DFT results

Q: What does DFT-PBEsol give for hcp Pt [No. 194] (+3% biaxial strain parallel to (0001))?
A: The electronic density of states near the Fermi level (within about 0.2 eV) is 2.256 states/eV per atom, the average Fermi velocity is 3.019 10⁵ m/s, the E(ε) − E(0) is 32.03 meV/atom and the mean in-plane normal stress in the tension-positive convention is 9.045 GPa.

Task: estimate the DFT (LDA) result for Cr₃Si [No. 225] (remark: doubtful).
Answer: electronic density of states near the Fermi level (within about 0.2 eV) 0.827 states/eV per atom, average Fermi velocity 2.870 10⁵ m/s, spin polarisation of the electronic states near the Fermi level -3.24 % and largest on-site spin moment 0.877 μB

Q: What does DFT (LDA) give for MnNiSSe [No. 26] (under uniaxial strain of +0.5% in the [100] direction)?
A: The electronic density of states near the Fermi level (within about 0.2 eV) is 0.424 states/eV per atom, the spin polarisation of the electronic states near the Fermi level is 77.79 % and the largest on-site spin moment is 3.612 μB.

Q: What does vdW-DF give for VOS [Pmn21]?
A: The electronic density of states near the Fermi level (within about 0.2 eV) is 0.462 states/eV per atom, the spin polarisation of the electronic states near the Fermi level is 44.21 % and the largest on-site spin moment is 0.909 μB.

Task: estimate the DFT-r2SCAN result for VNbN2 [P3m1].
Answer: electronic density of states near the Fermi level (within about 0.2 eV) 0.485 states/eV per atom and average Fermi velocity 2.799 10⁵ m/s

Q: What does DFT-PBEsol give for MgLi2 [Fd-3m] (+1% biaxial strain in the (001) plane)?
A: The electronic density of states near the Fermi level (within about 0.2 eV) is 0.531 states/eV per atom, the E(ε) − E(0) is 0.476 meV/atom and the mean in-plane normal stress in the tension-positive convention is 0.420 GPa.

Task: estimate the DFT-PBE result for Fe₃Cu₃Sb₂ [No. 115].
Answer: electronic density of states near the Fermi level (within about 0.2 eV) 0.756 states/eV per atom, spin polarisation of the electronic states near the Fermi level -50.73 % and largest on-site spin moment 2.469 μB

Task: estimate the r2SCAN+rVV10 result for WPCl [No. 187] (at 1 GPa).
Answer: electronic density of states near the Fermi level (within about 0.2 eV) 0.595 states/eV per atom

Task: estimate the rev-vdW-DF2 result for WTaSTe₃ [No. 156].
Answer: electronic density of states near the Fermi level (within about 0.2 eV) 0.741 states/eV per atom

Task: estimate the rSCAN result for SrAl₂PbO₆ [No. 123].
Answer: electronic density of states near the Fermi level (within about 0.2 eV) 0.503 states/eV per atom

Q: What does vdW-DF-cx give for hexagonal close-packed Mo (at 6 GPa)?
A: The electronic density of states near the Fermi level (within about 0.2 eV) is 1.244 states/eV per atom and the average Fermi velocity is 5.364 10⁵ m/s.

Task: estimate the SCAN result for KBiNb₂O₆ [No. 123] (at 5 GPa).
Answer: electronic density of states near the Fermi level (within about 0.2 eV) 0.411 states/eV per atom

Task: estimate the DFT-PBEsol result for Sc₂Ga₂As₃N [No. 139].
Answer: electronic density of states near the Fermi level (within about 0.2 eV) 0.191 states/eV per atom, arithmetic mean of the Voigt and Reuss shear moduli 53.93 GPa, Hill Young's modulus E_H 136.6 GPa, elastic stiffness c11 211.3 GPa, elastic stiffness c12 52.90 GPa and elastic stiffness c13 39.48 GPa

Task: estimate the DFT-PBE result for Ag (+2% [001] uniaxial strain, lateral dimensions fixed).
Answer: electronic density of states near the Fermi level (within about 0.2 eV) 0.278 states/eV per atom, average Fermi velocity 13.84 10⁵ m/s, E(ε) − E(0) 1.764 meV/atom and σ_uniaxial (tensile > 0) 2.037 GPa

As measured, FeBr2 (P-3m1) has an ordered moment of 4.4 μB (CdI2-type, for Fe).
Q: What does rev-vdW-DF2 give for CdI2-type FeBr₂?
A: The electronic density of states near the Fermi level (within about 0.2 eV) is 0.944 states/eV per atom, the average Fermi velocity is 1.233 10⁵ m/s, the spin polarisation of the electronic states near the Fermi level is -100 % and the largest on-site spin moment is 3.452 μB.

Task: estimate the DFT (LDA) result for CaGe₂ [No. 186].
Answer: electronic density of states near the Fermi level (within about 0.2 eV) 0.117 states/eV per atom

Q: What does DFT (LDA) give for NaDyS2 [R-3m]?
A: The electronic density of states near the Fermi level (within about 0.2 eV) is 3.653 states/eV per atom, the average Fermi velocity is 0.178 10⁵ m/s, the spin polarisation of the electronic states near the Fermi level is -100 % and the largest on-site spin moment is 4.809 μB.

Q: What does DFT (LDA) give for Cu2ZnSnO4 [P-3m1] (at 2 GPa)?
A: The electronic density of states near the Fermi level (within about 0.2 eV) is 0.465 states/eV per atom, the spin polarisation of the electronic states near the Fermi level is -28.73 % and the largest on-site spin moment is 0.145 μB.

Task: estimate the DFT-PBEsol result for La₂PtTiO₆ [No. 123] (at 6 GPa).
Answer: electronic density of states near the Fermi level (within about 0.2 eV) 0.248 states/eV per atom

Task: estimate the SCAN result for Ag₂PbPBr [No. 65] (fixed K₂PbPBr cell) (remark: doubtful).
Answer: electronic density of states near the Fermi level (within about 0.2 eV) 0.416 states/eV per atom

Task: estimate the DFT-PBEsol result for Ti₃Ni₃Al₂ [No. 6] (-1% biaxial strain parallel to (001)).
Answer: electronic density of states near the Fermi level (within about 0.2 eV) 0.863 states/eV per atom, E(ε) − E(0) 1.432 meV/atom and mean in-plane normal stress in the tension-positive convention -1.696 GPa

Task: estimate the DFT-r2SCAN result for MnCo₂ [No. 164] (under uniaxial strain of +2% in the [1-100] direction).
Answer: electronic density of states near the Fermi level (within about 0.2 eV) 1.522 states/eV per atom and average Fermi velocity 2.894 10⁵ m/s

Task: estimate the rev-vdW-DF2 result for H₂PtO₂ [No. 164].
Answer: electronic density of states near the Fermi level (within about 0.2 eV) 0.365 states/eV per atom

Task: estimate the DFT-r2SCAN result for VCo2Si6 [P-3m1].
Answer: electronic density of states near the Fermi level (within about 0.2 eV) 0.343 states/eV per atom

Q: What does DFT-PBE give for Al2Rh [P4/mmm]?
A: The electronic density of states near the Fermi level (within about 0.2 eV) is 0.423 states/eV per atom and the average Fermi velocity is 7.201 10⁵ m/s.

Q: What does rev-vdW-DF2 give for Sr2Pd2Mg [C2/c]?
A: The electronic density of states near the Fermi level (within about 0.2 eV) is 0.428 states/eV per atom.

Q: What does optB88-vdW give for TiTaRu2 [P4/mmm] (+2% biaxial strain in the (110) plane)?
A: The electronic density of states near the Fermi level (within about 0.2 eV) is 0.795 states/eV per atom and the average Fermi velocity is 3.605 10⁵ m/s.

Task: estimate the DFT-PBE result for Ir₃Al₄ [No. 12] (fixed Ni₃Al₄ cell).
Answer: electronic density of states near the Fermi level (within about 0.2 eV) 0.387 states/eV per atom

Task: estimate the DFT-PBE result for P₅I₂ [No. 166].
Answer: electronic density of states near the Fermi level (within about 0.2 eV) 0.334 states/eV per atom

Q: What does DFT-PBEsol give for Pb [No. 229]?
A: The electronic density of states near the Fermi level (within about 0.2 eV) is 0.580 states/eV per atom and the average Fermi velocity is 13.41 10⁵ m/s.

In experiments on Al (Fm-3m), the Young's modulus is 70 GPa (bulk). In experiments on Al (fcc, Fm-3m), the shear modulus is 26.2 GPa.
Task: estimate the DFT-PBEsol result for hcp Al (initial structure: hcp).
Answer: electronic density of states near the Fermi level (within about 0.2 eV) 0.425 states/eV per atom, arithmetic mean of the Voigt and Reuss shear moduli 22.60 GPa, Hill Young's modulus E_H 61.93 GPa and energy relative to fcc 32.69 meV/atom

Task: estimate the DFT-PBE result for Ag5NCl2 [R-3m].
Answer: electronic density of states near the Fermi level (within about 0.2 eV) 0.226 states/eV per atom